First-principles data

| compound | symmetry | system | measured | theory | volume [Å³ per atom] |
|---|---|---|---|---|---|
| Sr2ZrTiO6 | I4/m | -0.5% uniaxial strain along [001] | - | PET-MAD-S 1.6 (machine-learned potential) | 12.9 |
| W3Mo2 | Fmmm | -1% biaxial strain in the (001) plane | - | PBEsol | 15.4 |
| double perovskite ScBa<sub>2</sub>TaO<sub>6</sub> | - | P4/mmm ordering, 100% unlike pairs | - | PBE | 14.3 |
| xenotime-type lutetium orthophosphate | - | 10 GPa | LuPO4 (I41/amd) at ambient pressure: volume = 11.40 Å³/atom (diffraction) | PET-OMAD-S (machine-learned potential) | 10.9 |
| PtBiTe | P213 | +0.5% biaxial strain in the (001) plane | - | SevenNet-0 (machine-learned potential) | 25.8 |
| rhombohedral TlCu<sub>3</sub>O<sub>2</sub> | R-3m, #166 | - | - | SevenNet-l3i5 (machine-learned potential) | 16.5 |
| hexagonal Cs<sub>2</sub>Zn<sub>3</sub>N<sub>2</sub>Se | P6/mmm, #191 | 1.5 GPa | - | PET-OMAD-S+D3(BJ) (machine-learned potential) | 25.8 |
| tetragonal SnSi<sub>2</sub>Ge<sub>3</sub> | I-4m2, #119 | (001) in-plane biaxial strain of +2% | - | LDA | 23.2 |
| tetragonal Pb<sub>2</sub>SnTiO<sub>6</sub> | P4/mmm, #123 | - | - | LDA | 12.5 |
| tetragonal gallium antimonide | P4/mmm, #123 | 3 GPa | - | PBEsol | 22.0 |
| tetragonal BaCaSn<sub>2</sub>O<sub>6</sub> | P4/mmm, #123 | (001) in-plane biaxial strain of -2.4% | - | rigid-ion Morse (force field) | 13.1 |
| cubic zirconium orthosilicate | F-43m, #216 | - | ZrSiO4 (I41/amd): volume = 10.90 Å³/atom (diffraction) | SevenNet-0 (machine-learned potential) | 24.0 |